Q: What does HSE06 give for CuKO [No. 139]?
A: The calculated smallest direct gap is 2.862 eV.

Q: What does r2SCAN give for sinoite (Si2N2O)?
A: The calculated smallest direct gap is 5.630 eV.

Task: estimate the PBE0-1/3 result for YRbS2 [No. 166].
Answer: calculated smallest direct gap 5.338 eV

Task: estimate the B1WC result for Zn4Hg3CdSe8 [No. 156] (on the lattice of CdHg3Zn4S8).
Answer: calculated smallest direct gap 0.876 eV

Q: What does HSE06 give for InBr [Fm-3m]?
A: The calculated smallest direct gap is 1.937 eV.
Experimentally, InBr (Cmcm) has a smallest direct gap of 2.33 eV (2 K, polarised reflection).

Q: What does HSE06 give for CdLi2GeS3Se [No. 8]?
A: The calculated smallest direct gap is 3.011 eV.

Q: What does HSE06 give for monoclinic BiBaO3 [No. 12] (+1% biaxial strain in the (001) plane)?
A: The calculated smallest direct gap is 1.780 eV.

Task: estimate the r2SCAN+D3(BJ)-ATM result for SiC [No. 156] (-1.5% biaxial strain in the (11-20) plane).
Answer: calculated smallest direct gap 3.240 eV
In the lab, unstrained SiC (cubic, F-43m) shows a smallest direct gap of 6.0 eV (300 K).